{"compound": "LaScN₂", "space_group": "P4/mmm", "system": "on the lattice of LaLuN2", "method": "AM05", "theoretical bandgap [eV]": 0.00}
{"compound": "MgMnZn₈O₁₀", "space_group": "P3m1", "method": "PBE+U", "ΔEf [eV per atom]": -1.92}
{"compound": "Ge₁₁C", "space_group": "P3m1", "system": "+0.8% biaxial strain in the (0001) plane", "method": "DFT (PBEsol)", "mean density of states in a window of roughly ±0.4 eV centred on EF [states/eV per atom]": 0.096, "ΔE vs. the undeformed cell [meV/atom]": 1.347, "average in-plane stress (σxx + σyy)/2 (tensile > 0) [GPa]": 1.331}
{"compound": "RbTe₂Se₆", "space_group": "R-3m", "method": "DFT (PBEsol)", "V/N [Å³ per atom]": 33.8}
{"compound": "cubic CsMnF3", "space_group": "Pm-3m", "method": "DFT-LDA", "remark": "not the ground state", "maximum local spin moment [Bohr magnetons]": 4.434, "measured": "ordered moment 4.77 μB (for Mn, 10 K, neutron powder diffraction)"}
{"compound": "rutile-type zirconium dioxide", "method": "DFT (PBEsol)", "lowest optical phonon frequency at Γ (imaginary shown as negative) [cm-1]": 112.5}
{"compound": "Mg2AsF", "space_group": "R3m", "method": "HSE06 hybrid DFT", "theoretical direct gap Eg,dir [eV]": 1.770}
{"compound": "Fe₃CoPdNi₇", "space_group": "Pmm2", "method": "DFT (PBEsol)", "mean density of states in a window of roughly ±0.4 eV centred on EF [states/eV per atom]": 0.833, "spin polarization ratio near the Fermi energy [%]": -56.37, "maximum local spin moment [Bohr magnetons]": 2.925}
{"compound": "NaAgCr2F8", "space_group": "Immm", "method": "HSE06 hybrid DFT", "total magnetic moment per atom [μ_B/atom]": 0.50}
{"compound": "chalcopyrite copper indium diselenide", "method": "HSE06 hybrid DFT", "theoretical direct gap Eg,dir [eV]": 0.750, "measured": "band gap 0.98 eV (chalcopyrite)"}
{"compound": "InAlN₂", "space_group": "P3m1", "system": "+1% biaxial strain in the (0001) plane, other dimensions held", "method": "PBE+D3", "ΔE vs. the undeformed cell [meV/atom]": 2.594, "average in-plane stress (σxx + σyy)/2 (tensile > 0) [GPa]": 3.455}
{"compound": "Be₄SeTe₃", "space_group": "P-4m2", "method": "PET-OMAD-S (machine-learned potential)", "bulk modulus B [GPa]": 63}
{"compound": "WMoO₆", "space_group": "Cmm2", "method": "r2SCAN meta-GGA", "distance from Mo to its farthest first-shell neighbor [Å]": 1.787}
{"compound": "SnPb₂SeTe₂", "space_group": "Imm2", "method": "DFT (PBE)", "theoretical bandgap [eV]": 0.67}
{"compound": "ZrTiTa₂Si₂", "space_group": "Amm2", "system": "at 6 GPa", "method": "r2SCAN meta-GGA", "a-axis length [Å]": 4.429, "length of lattice vector b [Å]": 3.629, "lattice parameter c [Å]": 12.16, "ρ [g/cm3]": 9.466, "⟨dNN⟩ [Å]": 2.583, "minimum distance from Si to its nearest neighbors [Å]": 2.526}
{"compound": "lithium calcium aluminum fluoride", "space_group": "P-31c", "system": "-1.5% biaxial strain in the (0001) plane", "method": "DFT (PBEsol)", "V/N [Å³ per atom]": 11.4, "measured": "unstrained LiCaAlF6 (P-31c): volume 11.63 Å³/atom (diffraction)"}
{"compound": "BaSrHf2O6", "space_group": "P4/mmm", "system": "-1.6% biaxial strain in the (110) plane", "method": "DFT (PBE)", "theoretical direct gap Eg,dir [eV]": 3.935}
{"compound": "palladium diselenide", "space_group": "P6₃/mmc", "system": "at 3 GPa", "method": "DFT (PBE)", "mean density of states in a window of roughly ±0.2 eV centred on EF [states/eV per atom]": 0.572}
{"compound": "B₃N₂P", "space_group": "Imm2", "method": "DFT (PBE)", "lowest optical phonon frequency at Γ (imaginary shown as negative) [cm-1]": 369.3}
{"compound": "Ga4N3Cl3", "system": "sheet, -2% uniaxial strain along a shortest lattice vector", "method": "DFT-LDA", "remark": "doubtful", "electron affinity χ [eV]": 4.39}
{"compound": "Pb₂SSe", "space_group": "P4/mmm", "system": "+1.2% biaxial strain in the (001) plane", "method": "DFT (PBEsol)", "V/N [Å³ per atom]": 27.6}
{"compound": "Zn₄TeSe₃", "space_group": "P-43m", "method": "GLLB-SC", "average electron effective mass [m_0]": 0.11}
{"compound": "Ir₅Sn₇", "space_group": "I4mm", "system": "+1.5% uniaxial strain along [001]", "method": "DFT (PBE)", "mean strain normal to the load axis [%]": -0.372}
{"compound": "KScPb₂O₆", "space_group": "Amm2", "method": "DFT (PBE)", "remark": "doubtful", "mean density of states in a window of roughly ±0.2 eV centred on EF [states/eV per atom]": 0.095}